ε-NbN (P63/mmc), (10-13) surface
functional: r2SCAN meta-GGA
E_surf: 1.8 J m⁻²

MgGa₂Te₂Se₂ (No. 5)
functional: r²SCAN+rVV10
net spin moment: 0.0 Bohr magnetons per atom

MgGa₅N₆ (No. 157)
functional: r2SCAN meta-GGA
mass density: 5.44 g/cm³
energy above the convex hull of competing phases: 121 meV per atom
E_coh per atom: 4.27 eV atom⁻¹
Fermi-level density of states: 0.37 per eV per atom

CaHf3B8 (P6/mmm), (0001) surface
functional: r2SCAN meta-GGA
E_surf: 1.8 J m⁻²

Hf₃SiC₄ (No. 160)
functional: r2SCAN meta-GGA
net spin moment: 0.0 Bohr magnetons per atom

V₆GaAs (No. 210)
functional: r²SCAN with the coupling to phonons
γ (r2SCAN): 53.45 mJ/(mol K²)

copper germanium telluride (Cu₂GeTe₃) (No. 6)
functional: r²SCAN+rVV10
V/N: 26 A^3/atom

Pt₂TiO₆ (No. 136)
functional: r²SCAN+U
average linear thermal expansion coefficient at room temperature from r2SCAN+U in the full quasi-harmonic approximation: 3.3 ppm/°C
r²SCAN+U fraction of the positive part of CTE(300 K) compensated by modes with γi < 0: 10 %
ratio of lattice thermal conductivity to linear thermal expansion coefficient at room temperature (r2SCAN+U): 9.14 MW/m

AlB2-type magnesium diboride (No. 191)
functional: r²SCAN, from the Fermi surface
⟨ħω_p⟩: 7.11 eV
measured: plasma energy 6.3 eV (roughly, along c, from the spectral weight below 1.7 eV, at room temperature, by ellipsometry and reflectivity, on a single crystal)

ZnInSbTe (Pca21), (110) surface
functional: r2SCAN meta-GGA
E_surf: 0.3 J m⁻²

Li2PdH2 (I4/mmm)
functional: r2SCAN meta-GGA
net spin moment: 0.0 Bohr magnetons per atom

Be₂B₂O₅ (No. 4)
functional: r2SCAN meta-GGA
V/N: 7 A^3/atom